## Gd2 Mo4 O15 (1-10) (space group No. 2)
r2SCAN results
ionization potential: 7.0 eV

## CuInSnSe4 (space group I-4), (100) surface
r2SCAN+rVV10 results
ionization potential: 5.7 eV

## Ba2 O6 Sn1 Ti1 (211) (space group No. 225)
r2SCAN results
ionization potential: 6.0 eV

## Mg5 S1 Te4 (120) (space group No. 82)
r2SCAN+rVV10 results
ionization potential: 6.0 eV

## Eu1 Ge1 Na2 S4 (100) (space group No. 121)
r2SCAN results
ionization potential: 4.0 eV

## inverse spinel zinc orthostannate (101) (space group No. 74)
r2SCAN+rVV10 results
ionization potential: 5.1 eV
experimental value: Zn2SnO4 (Fd-3m): ionisation energy 7.94 eV

## Al1 B6 Bi1 O18 Sr6 (3-2-12) (space group No. 148)
r2SCAN results
ionization potential: 5.3 eV

## Ge2 O6 Ti1 (110) (space group No. 136)
r2SCAN results
ionization potential: 8.1 eV

## Ag1 In1 Se3 Zn1 (110) (space group No. 122)
r2SCAN+rVV10 results
ionization potential: 5.8 eV

## rutile titania (110) (space group No. 136)
r2SCAN results
ionization potential: 7.6 eV
experimental value: ionisation energy 8 eV ((110) face)

## Ga2 O5 Si1 (110) (space group No. 58)
r2SCAN results
ionization potential: 7.7 eV

## Cd3 O7 Zr2 (100) (space group No. 36)
r2SCAN results
ionization potential: 6.0 eV

## Ca3 Ga2 N4 (101) (space group No. 15)
r2SCAN results
ionization potential: 3.3 eV

## KAlF4 (space group P4/mbm), (001) surface
r2SCAN+rVV10 results
ionization potential: 6.7 eV

## O4 Sn1 Ti1 (110) (space group No. 113)
r2SCAN results
ionization potential: 7.9 eV

## wulfenite (PbMoO4) (space group I41/a), (101) surface
r2SCAN results
ionization potential: 6.2 eV